Computed values

* GaAlN2 (R-3m), on the lattice of InAlN2: DFT (r2SCAN) calculated minimum direct energy gap 2.137 eV
* rock-salt SrO (Fm-3m), -1% biaxial strain in the (001) plane: GW (G0W0 from PBE) calculated minimum direct energy gap 4.971 eV [expt.: unstrained SrO (NaCl structure, Fm-3m): smallest direct gap 5.79 eV (2 K, at X)]
* tetragonal ScInN2 (scandium indium nitride) (P-4m2), (001) plane strained biaxially by +2%: GW (G0W0 from PBE) calculated minimum direct energy gap 2.737 eV
* tetragonal CdZn2SeTe2 (I-4m2): DFT (PBEsol) calculated minimum direct energy gap 0.754 eV
* alpha-lithium aluminum oxide (R-3m), (11-20) plane strained biaxially by +1.6%: HSE06@PBE calculated minimum direct energy gap 8.034 eV
* cubic boron phosphide, pressure: 12 GPa: hybrid DFT (HSE06) calculated minimum direct energy gap 4.463 eV [expt.: BP (F-43m): smallest direct gap 4.25 eV (film, photo- and electroreflectance)]
* trigonal MgHgZnTe3 (magnesium mercury zinc telluride) (P3m1): HSE06@PBE calculated minimum direct energy gap 1.250 eV
* cubic gallium(III) phosphide, -3% biaxial (111) strain at constant perpendicular cell length: hybrid DFT (HSE06) calculated minimum direct energy gap 3.226 eV [expt.: unstrained GaP (F-43m): smallest direct gap 2.77 eV (298 K, spectroscopic ellipsometry)]
* tetragonal Sc2GaN3 (scandium gallium nitride) (I4/mmm): LAK calculated minimum direct energy gap 1.116 eV
* tetragonal ScAlN2 (scandium aluminum nitride) (P-4m2), (001) plane strained biaxially by +2%: DFT (PBE) calculated minimum direct energy gap 2.855 eV
* cubic sodium hexafluoroantimonate(V) (Fm-3m), pressure: 10 GPa: DFT (r2SCAN) calculated minimum direct energy gap 6.607 eV
* wurtzite boron nitride, pressure: 7.5 GPa: HSE06@PBE calculated minimum direct energy gap 10.09 eV [expt.: BN (hexagonal (layered), P63/mmc): smallest direct gap 6.42 eV (film, 300 K, photocurrent excitation spectroscopy)]
* trigonal InAlN2 (indium aluminum nitride) (P3m1), (0001) plane strained biaxially by +0.8%: GW (G0W0 from PBE) calculated minimum direct energy gap 1.896 eV [expt.: Al0.5In0.5N (alloy, wurtzite, P63mc): optical gap 2.56 eV (film, sputtered on sapphire, degenerate n-type 10^20-10^21 cm-3, Burstein-Moss shifted)]
* NaCl-type magnesium selenide, shear strain of +5.4% between the [110] and [001] directions: PBE0@PBE calculated minimum direct energy gap 3.936 eV [expt.: unstrained MgSe (zincblende, F-43m): band gap 4.0 eV]
* trigonal GaBPSb (P3m1), (0001) plane strained biaxially by +1.5%: PBEsol+SOC calculated minimum direct energy gap 0.500 eV
* delafossite AgInO2 (R-3m), +1% biaxial strain in the (0001) plane: HSE06@PBE calculated minimum direct energy gap 2.555 eV [expt.: unstrained AgInO2 (3-layer polytype, R-3m): smallest direct gap 3.0 eV (powder, diffuse reflectance)]
* antifluorite sodium selenide (Fm-3m), pressure: 0.5 GPa: DFT (LDA) calculated minimum direct energy gap 2.099 eV
* orthorhombic barium iodide (Pnma): HSE06@PBE calculated minimum direct energy gap 4.115 eV
* cubic diamond (carbon): PBE0 calculated minimum direct energy gap 7.754 eV [expt.: smallest direct gap 7.12 eV (diamond, single crystal, 133 K, reflectance)]
* B2AsBi (P-4m2): HSE03 calculated minimum direct energy gap 1.150 eV
* rocksalt calcium sulphide (Fm-3m): DFT (PBEsol) calculated minimum direct energy gap 3.004 eV [expt.: smallest direct gap 5.34 eV]
* cubic calcium fluoride (Fm-3m), (111) plane strained biaxially by +1%: DFT (LDA) calculated minimum direct energy gap 7.255 eV [expt.: unstrained CaF2 (fluorite, Fm-3m): smallest direct gap 11.7 eV (single crystal, Γ15-Γ1 interband transition, above exciton peak, reflection spectra)]
* NaInSe2 (R-3m), +2.4% biaxial strain in the (0001) plane: DFT (r2SCAN) calculated minimum direct energy gap 1.763 eV
* sphalerite zinc telluride, +1% biaxial (001) strain at constant perpendicular cell length: PBE0 calculated minimum direct energy gap 2.773 eV [expt.: unstrained ZnTe (F-43m): band gap 2.39 eV (2 K)]
* lonsdaleite silicon, +0.5% [11-20] uniaxial strain: GW (G0W0 from PBE) calculated minimum direct energy gap 1.585 eV [expt.: unstrained Si (phase not stated): smallest direct gap 3.4 eV (4.2 K, at the Γ point)]
* rocksalt lithium chloride (Fm-3m), (001) plane strained biaxially by +1.2%: DFT (PBEsol) calculated minimum direct energy gap 6.258 eV [expt.: unstrained LiCl (Fm-3m): band gap 9.4 eV]
* beta-cristobalite silicon dioxide (I-42d), (110) plane strained biaxially by -4.5%: GW (G0W0 from LDA) calculated minimum direct energy gap 9.445 eV [expt.: unstrained SiO2 (P42/mnm): optical gap 8.75 eV (single crystal, 290 K, optical absorption threshold)]
* rock-salt CaSe (Fm-3m), +2.4% biaxial strain in the (001) plane: GW (G0W0 from PBE) calculated minimum direct energy gap 4.551 eV [expt.: unstrained CaSe (NaCl type, Fm-3m): smallest direct gap 4.9 eV (single crystal, 2 K, direct gap at X point)]
* zincblende indium(III) phosphide, (001) plane strained biaxially by -0.75%: HSE06@PBE calculated minimum direct energy gap 1.346 eV [expt.: unstrained InP (F-43m): band gap 1.35 eV (300 K)]
* wurtzite zinc sulphide (P6_3mc), pressure: 4 GPa: mBJ calculated minimum direct energy gap 4.065 eV [expt.: ZnS (2H, P63mc) at ambient pressure: band gap 3.91 eV (2 K, gap at Gamma)]
* tetragonal Al2AsSb (P-4m2), (001) plane strained biaxially by +1.5%: hybrid DFT (HSE06) calculated minimum direct energy gap 1.278 eV
* 3C-silicon carbide (F-43m), -1% [110] uniaxial strain: DFT (r2SCAN) calculated minimum direct energy gap 4.985 eV [expt.: unstrained SiC (3C, F-43m): smallest direct gap 6.0 eV (298 K)]